First-principles data

Crystal	Symmetry	experimental value	Theory	Result
GdWRu4Si3	P4/nmm	-	r²SCAN	bulk modulus B 199 GPa
AlC2GeV4	P-6m2	-	r²SCAN	modulus of rigidity (G) 129 GPa; Young's modulus E 315 GPa
In2CrF4	C2/m	-	r2SCAN+U	maximum magnetic moment on an individual atom 3.00 μ_B
KSbSe2	Pm	-	r2SCAN+rVV10	theoretical density 4.34 g/cc; energy relative to the most stable decomposition products 57 meV per atom; cohesive energy 3.04 eV/atom
MnScSb2O6	P1	-	HSE06	calculated E_gap 2.49 eV
Pt5Sc2Ta	P4/mmm	-	PBE	V/N 16.6 Å³ per atom
Pd3Te3Y2	Imm2	-	r2SCAN+rVV10	bulk modulus B 74 GPa
O6Sr2TeZn	P21/c	-	r²SCAN	modulus of rigidity (G) 54 GPa; Young's modulus E 142 GPa
Mn2O5Y2	C2/m	-	r2SCAN+U	maximum magnetic moment on an individual atom 4.11 μ_B; saturation magnetization 0.00 T; energy of the lowest non-ferromagnetic order relative to the ferromagnetic state -18 meV per magnetic atom
CIPS (CuInP2S6)	Cc	-	r²SCAN	total magnetic moment per atom 0.00 Bohr magnetons per atom
MnWF5	I-4	-	r2SCAN+U	total magnetic moment per atom 0.00 Bohr magnetons per atom
cubic perovskite CdCl3Cs	-	volume = 28.12 Å³/atom (diffraction)	r2SCAN+rVV10	V/N 28.4 Å³ per atom
CeFe3Rh12	I4/mmm	-	r²SCAN	formation energy -0.20 eV/atom
Ba3Fe2H4O9	P1	-	r2SCAN+rVV10	theoretical density 5.67 g/cc; energy relative to the most stable decomposition products 48 meV per atom; cohesive energy 4.85 eV/atom
Pt3Rb2Se4	Fmmm	-	r²SCAN	high-frequency dielectric constant ε_∞ (r2SCAN) 6.81
C4Na3Pt2Rb	C2	-	r2SCAN+rVV10	total magnetic moment per atom 0.00 Bohr magnetons per atom
MoN2	P63/mmc	MoN2 (3-layer polytype, R3m): bulk modulus = 77 GPa (powder, 300 K, synchrotron XRD in diamond-anvil cell)	PBE	bulk modulus B 327 GPa
Cs2GeI4Br2	Imm2	-	r²SCAN	theoretical density 4.47 g/cc; energy relative to the most stable decomposition products 43 meV per atom; cohesive energy 2.48 eV/atom
BLiS2	Pna21	-	PBE	theoretical density 2.26 g/cc; cohesive energy 4.28 eV/atom
Bi2Li8O7	Cm	-	r²SCAN	theoretical density 4.80 g/cc; cohesive energy 3.96 eV/atom
CaLuRh3Si	R-3m	-	r²SCAN	theoretical density 9.09 g/cc; energy relative to the most stable decomposition products 2 meV per atom; cohesive energy 5.45 eV/atom; DOS at the Fermi level 0.47 per eV per atom
Be2H6KLi	I4/mmm	-	r²SCAN	V/N 11.1 Å³ per atom
Cs4HgBi2	C2/m	-	r2SCAN+rVV10	formation energy -0.52 eV/atom
Mn2Si3Zr3	Cmcm	-	r²SCAN	total magnetic moment per atom 0.00 Bohr magnetons per atom
As2CuLi2Ru	P4/nmm	-	r2SCAN+rVV10	total magnetic moment per atom 0.00 Bohr magnetons per atom
Eu2MoO4S2	I-42m	-	r²SCAN	V/N 19.8 Å³ per atom
HfTaOs6B	P4/mmm	-	r²SCAN	total magnetic moment per atom 0.00 Bohr magnetons per atom
B2F2O3Pb	Pba2	-	r2SCAN+rVV10	total magnetic moment per atom 0.00 Bohr magnetons per atom
PtSnY	P-62m	-	r²SCAN	bulk modulus B 119 GPa
BLiSi2	C2221	-	r²SCAN	formation energy -0.08 eV/atom
Cl4Li2Mn	C2/m	-	r2SCAN+rVV10	formation energy -1.90 eV/atom
NaMgPO4·H2O	Pmn21	-	r²SCAN	theoretical density 2.66 g/cc; energy relative to the most stable decomposition products 18 meV per atom; cohesive energy 4.70 eV/atom